DFT results

Formula & Space group & Case & Theory & Remark & Result & measured \\
\hline
ordered Ta0.25Nb0.75P & #5 & ε_biax = -1.5% in the (001) plane & HSEsol & doubtful: the step to a band edge, which was taken from another method's bands, may not hold here & theoretical band-gap energy 0.25 eV & - \\
YScGaN3 & Imm2 & - & WC & - & CBM effective mass 0.35 m₀ & - \\
Pb5C3Ge2 & #156 & - & DFT (PBEsol) & - & atomic volume 22.6 Å³/atom & - \\
Fe3Sn & #194 & - & DFT (PBEsol) & - & electronic DOS in a window of about ±0.2 eV centered on the Fermi energy 0.646 states/eV per atom; spin polarization near the Fermi level -10.63 %; max. atomic spin moment m_s 2.196 μ_B & ordered moment = 2.2 μB (for Fe, saturation magnetisation) \\
Sr2TiRuO6 & #127 & ε_biax = +1% in the (001) plane & WC & - & electronic DOS in a window of about ±0.4 eV centered on the Fermi energy 0.304 states/eV per atom; spin polarization near the Fermi level -20.78 %; max. atomic spin moment m_s 1.061 μ_B & - \\
K2PbSnBr6 & #83 & under 4 GPa & DFT-LDA & - & lattice constant a 7.436 angstrom; c-axis length 5.569 angstrom; crystallographic density D_x 4.765 g cm⁻³; mean nearest-neighbor separation 2.869 angstrom & - \\
Mg4ZrSnO8 & P2/m & +4.5% biaxial strain in the (001) plane, other dimensions held & DFT (PBEsol) & - & CBM effective mass 0.37 m₀ & - \\
SiBC & #187 & - & rev-vdW-DF2 & - & theoretical band-gap energy 0.00 eV & - \\
GeSiN2O & #9 & - & DFT (PBE) & - & atomic volume 13.3 Å³/atom & - \\
SrCaHfIrO6 & #82 & - & PW91 & doubtful: it includes the strain energy of another functional's geometry & E_f -2.50 eV per atom & - \\
Zn3GaAlO6 & #160 & uniaxial strain ∥ [0001]: -3% & DFT (PBE) & - & CBM effective mass 0.24 m₀ & - \\
AgLiMn2O4 & Pmm2 & - & DFT (PBEsol) & - & atomic volume 10.7 Å³/atom & - \\